Within TPSS, KZnP (P-6m2) is found to have a calculated smallest direct gap of 1.022 eV. Within Hartree-Fock+SOC, CdHgZn2S4 (P-42m) (+3.6% shear strain between [110] and [001]) is found to have a calculated smallest direct gap of 8.049 eV. Within HLE17, GaAlB2N4 (R3m) is found to have a calculated smallest direct gap of 4.014 eV. Within DFT-HSE06, Rb2Ca2SbBi (P4mm) (-1.5% uniaxial strain along [100]) is found to have a calculated smallest direct gap of 1.834 eV. Sc2CdO4 (R3m) (on the lattice of Sc2ZnO4) was studied in PBEsol0, where its calculated smallest direct gap equals 4.659 eV. Within evGW@r2SCAN, KGaPH (P3m1) is found to have a calculated smallest direct gap of 3.573 eV. Within WC, MgZn2O3 (I-4m2) is found to have a calculated smallest direct gap of 1.384 eV. Experimentally, MgZn2O3 (alloy, P63mc) has a band gap of 3.99 eV (film, optical transmission). SnSi2Ge3 (I-4m2) (+2% uniaxial strain along [001]) was studied in DFT (LDA), where its calculated smallest direct gap equals 0.151 eV. ZnIn2Se4 (P-42m) was studied in DFT-HSE06, where its calculated smallest direct gap equals 1.845 eV and its hole mass (harmonic mean over directions) equals 0.356 m_e. When ZnIn2Se4 (alloy, I-42m) is measured, the smallest direct gap is 1.82 eV. Ga6N5P (P31m) (on the lattice of Al6N5P) was studied in r2SCAN0, where its calculated smallest direct gap equals 4.004 eV. carbon diselenide (CSe2) (Pa-3) was studied in vdW-DF2, where its calculated smallest direct gap equals 2.409 eV. Ba2CdO3 (Immm) was studied in GW (G₀W₀@r2SCAN), where its calculated smallest direct gap equals 3.084 eV. orthorhombic CsPbBr3 (Pnma) (-1.6% uniaxial strain along [010]) was studied in DFT-r2SCAN, where its calculated smallest direct gap equals 3.434 eV. LiZn2ScSe4 (I-42m) (on the lattice of LiZn2GaSe4) was studied in DFT-HSE06, where its calculated smallest direct gap equals 3.304 eV. Within DFT-HSE06, AgCuGa2Te3S (Cm) is found to have a calculated smallest direct gap of 0.609 eV. Within DFT (LDA), Li3AgCl4 (I-42m) is found to have a calculated smallest direct gap of 3.386 eV.